{"formula": "AgGaOS", "sg": "No. 25", "xc": "PBE+D3(BJ)", "a-axis length [Å]": 3.283, "lattice parameter b [Å]": 3.639, "lattice constant c [Å]": 5.776}
{"formula": "ZnS", "sg": "Cmc21", "case": "As substituting for S, under -1% of biaxial strain in the (10-10) plane, 25% As", "xc": "PBE", "a-axis length [Å]": 3.808, "lattice parameter b [Å]": 6.796, "lattice constant c [Å]": 6.244, "mean dopant-site bond length (CN = 4) [Å]": 2.449, "ΔV_atom/V_atom [%]": 1.196}
{"formula": "EuIn2As2", "sg": "No. 194", "xc": "PBEsol", "a-axis length [Å]": 4.210, "lattice constant c [Å]": 17.51, "lab value": "a = 4.207, c = 17.889 Å (single crystal, single-crystal X-ray diffraction)"}
{"formula": "TaSiC2", "sg": "P63mc", "case": "Sb substituting for Ta, 12.5% Sb", "xc": "PBEsol", "a-axis length [Å]": 3.212, "lattice constant c [Å]": 11.02, "mean dopant-site bond length (CN = 4) [Å]": 2.130, "ΔV_atom/V_atom [%]": 0.902}
{"formula": "gamma-gallium selenide", "xc": "PBE+D3(BJ)", "a-axis length [Å]": 3.779, "lattice constant c [Å]": 23.80, "crystal density [g/cc]": 5.032, "⟨d_NN⟩ [Å]": 2.467, "average interlayer distance d [Å]": 7.934, "lab value": "a = 3.755, c = 23.92 Å (γ); GaSe (hexagonal): density 5.03 g/cm³ (300 K)"}
{"formula": "w-indium nitride", "case": "P_{N}, 1/18 substitution", "xc": "PBEsol", "a-axis length [Å]": 3.569, "lattice constant c [Å]": 5.782, "mean dopant-site bond length (CN = 4) [Å]": 2.436, "ΔV_atom/V_atom [%]": 2.861}
{"formula": "LaAuSn", "sg": "No. 186", "case": "Li_{Au}, 16.7% Li-doped, under +1.2% (0001) epitaxial strain", "xc": "PBEsol", "a-axis length [Å]": 4.810, "lattice constant c [Å]": 7.629, "mean dopant-site bond length (CN = 7) [Å]": 3.046, "ΔV_atom/V_atom [%]": -0.045}
{"formula": "vacancy-ordered double perovskite cesium tellurium chloride", "sg": "No. 225", "xc": "PBE", "a-axis length [Å]": 10.77, "crystal density [g/cc]": 3.227, "⟨d_NN⟩ [Å]": 2.842, "shortest interatomic contact [Å]": 2.566, "lab value": "a = 10.445 Å, density 3.51 g/cm³ (cubic)"}
{"formula": "marcasite-type RuAs2", "sg": "Pnnm", "case": "Rh substituting for Ru, 1 in 8", "xc": "PBE", "a-axis length [Å]": 5.488, "lattice parameter b [Å]": 6.237, "lattice constant c [Å]": 3.021, "mean dopant-site bond length (CN = 6) [Å]": 2.503, "ΔV_atom/V_atom [%]": 0.393}
{"formula": "GaAl7", "sg": "No. 65", "case": "Zn_{Ga}, 1/4 substitution", "xc": "PBEsol", "a-axis length [Å]": 8.109, "lattice parameter b [Å]": 11.30, "lattice constant c [Å]": 2.832, "mean dopant-site bond length (CN = 12) [Å]": 2.830, "ΔV_atom/V_atom [%]": -0.415}
{"formula": "Si5C3Ge2", "sg": "No. 160", "xc": "LDA", "a-axis length [Å]": 3.322, "lattice constant c [Å]": 44.42}
{"formula": "yttrium antimonide", "case": "slab model of the (001) surface, slab thickness of about 9 Å", "xc": "PBE", "a-axis length [Å]": 4.387, "⟨d_NN⟩ [Å]": 3.050, "thickness d from the bottommost to the topmost atom [Å]": 6.399}
{"formula": "TaNbC", "sg": "No. 156", "xc": "PBE", "a-axis length [Å]": 3.128, "lattice constant c [Å]": 4.974, "crystal density [g/cc]": 11.26, "⟨d_NN⟩ [Å]": 2.195, "shortest interatomic contact [Å]": 2.191}
{"formula": "PtPdSi2", "sg": "No. 11", "case": "Ge_{Si} (site 1 of 2), with 25% germanium and -3% equibiaxial strain parallel to (010) in the ordered crystal's frame", "xc": "PBEsol", "a-axis length [Å]": 5.376, "lattice parameter b [Å]": 3.742, "lattice constant c [Å]": 5.799, "mean dopant-site bond length (CN = 8) [Å]": 2.627, "ΔV_atom/V_atom [%]": 1.614}
{"formula": "Ge2BiGaTe5", "sg": "No. 156", "case": "Br_{Te} (site 4 of 5), dopant: Br, 20%", "xc": "r2SCAN+rVV10", "a-axis length [Å]": 4.116, "lattice constant c [Å]": 18.22, "mean dopant-site bond length (CN = 6) [Å]": 3.278, "ΔV_atom/V_atom [%]": 2.179}
{"formula": "Ga3Te4", "sg": "I41/amd", "case": "Al substituting for Ga (6-fold site), 1 in 12", "xc": "PBE", "a-axis length [Å]": 8.362, "lattice constant c [Å]": 11.84, "mean dopant-site bond length (CN = 6) [Å]": 2.829, "ΔV_atom/V_atom [%]": -0.247}
{"formula": "Bi2InSbTe6", "case": "sheet", "xc": "PBEsol", "a-axis length [Å]": 4.277, "lattice parameter b [Å]": 7.379, "thickness d from the bottommost to the topmost atom [Å]": 7.384}
{"formula": "MnCoAl2", "sg": "P4/mmm", "xc": "PBE", "a-axis length [Å]": 4.118, "lattice constant c [Å]": 2.866, "crystal density [g/cc]": 5.734, "⟨d_NN⟩ [Å]": 2.509, "average distance from Al to its 8 nearest neighbors [Å]": 2.509}
{"formula": "InGaAlAs3", "sg": "No. 156", "case": "Si_{Al}, dopant: Si, 11.1%", "xc": "r²SCAN", "a-axis length [Å]": 4.118, "lattice constant c [Å]": 10.10, "mean dopant-site bond length (CN = 4) [Å]": 2.442, "ΔV_atom/V_atom [%]": 0.305}
{"formula": "Al4P2AsSb", "sg": "No. 160", "xc": "PBEsol", "a-axis length [Å]": 4.019, "lattice constant c [Å]": 39.53, "crystal density [g/cc]": 3.303, "⟨d_NN⟩ [Å]": 2.420, "shortest interatomic contact [Å]": 2.367}
{"formula": "thortveitite-type indium disilicate", "xc": "PBEsol", "a-axis length [Å]": 6.624, "lattice parameter b [Å]": 8.632, "lattice constant c [Å]": 4.723, "crystal density [g/cc]": 5.015, "⟨d_NN⟩ [Å]": 1.721, "∠(a, c) of the conventional cell [deg]": 102.7, "lab value": "a = 6.626, b = 8.604, c = 4.707 Å (single crystal, 300 K, single-crystal X-ray diffraction, on the paper's own axes), density 5112 kg/m³"}
{"formula": "Sn2GeSiO8", "sg": "No. 44", "case": "Bi_{Sn} (site 2 of 2), dopant: Bi, 16.7%", "xc": "r²SCAN", "a-axis length [Å]": 6.486, "lattice parameter b [Å]": 6.482, "lattice constant c [Å]": 6.052, "mean dopant-site bond length (CN = 6) [Å]": 2.154, "ΔV_atom/V_atom [%]": 2.314}
{"formula": "Mg2Zn2S3Se", "sg": "No. 156", "xc": "PBEsol", "a-axis length [Å]": 3.944, "lattice constant c [Å]": 12.86}
{"formula": "Ag2HgSiTe4", "sg": "No. 121", "xc": "r²SCAN", "a-axis length [Å]": 6.323, "lattice constant c [Å]": 12.65, "crystal density [g/cc]": 6.271, "⟨d_NN⟩ [Å]": 2.643, "shortest interatomic contact [Å]": 2.542}